DFT results

cobalt monoboride (Pnma) was studied in DFT (PBEsol), where its a-axis length equals 5.078 Å, its b lattice parameter equals 3.050 Å, its length of lattice vector c equals 3.884 Å, its volumetric mass density equals 7.702 g/cm^3 and its mean nearest-neighbor separation equals 1.953 Å. In the lab, it shows a = 5.247, b = 3.045, c = 3.954 Å (Guinier powder XRD, on the paper's own axes) and a density of 7.25 g/cm³ (orthorhombic).
Within DFT (PBEsol), Mg2Si (Fm-3m) is found to have an a-axis length of 6.323 Å, a volumetric mass density of 2.015 g/cm^3, a mean nearest-neighbor separation of 2.738 Å, a d_min(Mg–first shell) of 2.738 Å and a longest Mg bond length in the first coordination shell of 2.738 Å. In the lab, Mg2Si (Fm-3m) shows a = 6.351 Å and a density of 1.99 g/cm³ (cubic, 298 K).
Within DFT (PBEsol), delafossite copper(I) gallium oxide (under uniaxial strain of +1.2% in the [0001] direction) is found to have an a-axis length of 2.963 Å, a length of lattice vector c of 17.35 Å, a volumetric mass density of 6.242 g/cm^3, a mean nearest-neighbor separation of 1.896 Å, a d_min(O–first shell) of 1.862 Å and a longest O bond length in the first coordination shell of 1.996 Å. When unstrained CuGaO2 (3-layer polytype, R-3m) is measured, a = 2.97, c = 17.17 Å (powder). When unstrained CuGaO2 (R-3m) is measured, the density is 6.034 g/cm³ (X-ray).
Within DFT (PBEsol), alpha-diplatinum silicide (ε_biax = +3% in the (001) plane) is found to have an a-axis length of 4.046 Å, a length of lattice vector c of 5.589 Å, a volumetric mass density of 15.18 g/cm^3, a mean nearest-neighbor separation of 2.459 Å, a d_min(Pt–first shell) of 2.459 Å and a longest Pt bond length in the first coordination shell of 2.861 Å. Experiment gives unstrained Pt2Si (I4/mmm) a density of 16.268 g/cm³ (X-ray). Experiment gives unstrained Pt2Si (I4/mmm) a = 3.948, c = 5.963 Å (diffraction).
Within DFT (PBEsol), smithsonite (zinc(II) carbonate) (at 10 GPa) is found to have an a-axis length of 4.596 Å, a length of lattice vector c of 14.29 Å, a volumetric mass density of 4.778 g/cm^3, a mean nearest-neighbor separation of 1.437 Å, a d_min(Zn–first shell) of 2.051 Å and a longest Zn bond length in the first coordination shell of 2.051 Å. In the lab, ZnCO3 (smithsonite, R-3c) at ambient pressure shows a = 4.653, c = 15.026 Å. In the lab, ZnCO3 (smithsonite, calcite type, R-3c) at ambient pressure shows a density of 4.43 g/cm³ (specific gravity).
w-indium mononitride (at 6 GPa) was studied in DFT (PBEsol), where its a-axis length equals 3.493 Å, its length of lattice vector c equals 5.635 Å, its volumetric mass density equals 7.186 g/cm^3, its mean nearest-neighbor separation equals 2.128 Å, its d_min(N–first shell) equals 2.128 Å and its longest N bond length in the first coordination shell equals 2.137 Å. Experiment gives InN (wurtzite, P63mc) at ambient pressure a = 3.545, c = 5.703 Å (298 K) and a density of 6.88 g/cm³ (300 K).
Ta2NbN3 (P-6m2) was studied in DFT (r2SCAN), where its a-axis length equals 2.942 Å, its length of lattice vector c equals 8.648 Å, its volumetric mass density equals 12.73 g/cm^3 and its mean nearest-neighbor separation equals 2.223 Å.
rock-salt magnesium selenide (Fm-3m) was studied in DFT (PBEsol), where its a-axis length equals 5.448 Å, its volumetric mass density equals 4.243 g/cm^3, its mean nearest-neighbor separation equals 2.724 Å and its mean interatomic distance between magnesium and its 6 nearest neighbouring atoms equals 2.724 Å. Experimentally, it has a = 5.45 Å (rock-salt, 298 K) and a density of 4.21 g/cm³ (rock salt).